Calculated properties

With DFT-PBE, we obtain for Ga3Al2N5 in I-4m2 (-1% uniaxial strain along [100]) a theoretical direct band gap of 2.280 eV. Experimentally, Al0.4Ga0.6N (alloy, wurtzite, P63mc) has a band gap of 4.22 eV (film, 295 K, optical transmission).

Calculations on ZrOSe in No. 216 with DFT-r2SCAN yield a theoretical direct band gap of 1.647 eV.

With DFT-PBEsol, we obtain for Al5In3P2As2Sb4 in Cm (+1.6% biaxial strain in the (010) plane, other dimensions held) a theoretical direct band gap of 0.291 eV.

Calculations on PbSnSe2 in No. 31 with DFT (LDA) yield a theoretical direct band gap of 0.614 eV.

With HSEsol, we obtain for Rb2NaSbCl6 in Fm-3m (on the lattice of Rb2CuSbCl6) a theoretical direct band gap of 4.035 eV.

Calculations on Zr2BaCaO6 in No. 38 with PBE0@PBE yield a theoretical direct band gap of 6.186 eV.

With rev-vdW-DF2, we obtain for manganese phosphorus trisulfide in No. 12 a theoretical direct band gap of 1.046 eV. When it is measured, the band gap is 3.0 eV.

With DFT-HSE06, we obtain for 6H-SiC in P63mc a theoretical direct band gap of 4.168 eV. In experiments on SiC (cubic, F-43m), the smallest direct gap is 6.0 eV (300 K).

Calculations on rock salt yttrium nitride in No. 225 (+0.8% (001) biaxial strain) with DFT-r2SCAN yield a theoretical direct band gap of 1.003 eV. In experiments on unstrained YN (Fm-3m), the smallest direct gap is 1.45 eV (powder, optical absorption edge).

Calculations on In2Sc5N7 in No. 12 (ordering with C2/m symmetry, 38% of pairs unlike) with DFT-r2SCAN yield a theoretical direct band gap of 1.567 eV.

With DFT-PBEsol, we obtain for SnHfSrPbO6 in No. 47 a theoretical direct band gap of 3.242 eV.

Calculations on silica in No. 180 with rVV10 yield a theoretical direct band gap of 5.484 eV. Experiment gives SiO2 (P42/mnm) an optical gap of 8.75 eV (single crystal, 290 K, optical absorption threshold).